Computed values

formula  space group  case  theory  remark  atomic volume [Å³ per atom]  measured
ordered Ga₀.₅Al₀.₅As₀.₇₅Sb₀.₂₅  Cmm2  -  DFT-LDA  -  24  -
In7Zn2  P-31m  -  PET-OMat-S (machine-learned potential)  -  25  -
zinc-blende indium antimonide  -  -  LAK  -  38  volume 33.98 Å³/atom (diffraction)
TiNbVW  F-43m  -  mBEEF  -  16  -
TeO₂ (tellurium dioxide)  C2  -  r2SCAN meta-GGA  doubtful: it relaxed to a cell whose proportions differ from the given one's by over 8%  16  TeO2 (P41212): volume 14.70 Å³/atom (diffraction)
HfAgZn2  Immm  -  PET-OMat-S (machine-learned potential)  -  17  -
CaMn₂Bi₂  P3̄m1  -  HSE06 hybrid DFT  not the ground state  30  -
Ba₄Zn  I4/m  -  optB88-vdW  -  49  -
Ti₄PAsBiSb  P2/m  -  MACE-MPA-0 (machine-learned potential)  -  19  -
ordered Al₃Mo₀.₅W₀.₅Co₂  I4/mmm  -  DFT (PBEsol)  -  12  -
RhPTe  P2₁3  -  DFT-LDA  -  18  -
HfSn₂Te₆  R3̄  at a pressure of 2 GPa  rVV10  -  32  -
Mo₂N (dimolybdenum nitride)  P6₃/mmc  -  revTPSS  -  12  Mo2N (I41/amd): volume 11.76 Å³/atom (diffraction)
Cu₂IrGa  P4/mmm  -  HSE03  -  13  -
InGa₂TeSSe  Cm  -  r²SCAN+rVV10+SOC  -  28  -
AuMgBi  P3m1  -  r2SCAN meta-GGA  -  24  -
Ta₅Pt₃  Cmmm  -  DFT (PBEsol)  -  16  -
CdHgTe2  P-4m2  2 + 2 superlattice  PET-MAD-S 1.6 (machine-learned potential)  -  35  -
ordered Cs₁.₅Li₁.₅P  R3̄m  -  HSE06 hybrid DFT  -  32  -
NbNi₃Al₄  Pm  -  r²SCAN+rVV10  -  13  -
POFCl2  P21/c  at 8 GPa  r²SCAN+D3(BJ)  -  16  -
InGa2AlSb4  Amm2  -  DFT (PBEsol)  -  30  -
Ir₇Ga  Fm3̄m  -  HSE12  -  14  -
wurtzite GaP  P63mc  +0.5% biaxial strain in the (11-20) plane  DFT-LDA  -  20  unstrained GaP (F-43m): volume 20.24 Å³/atom (diffraction)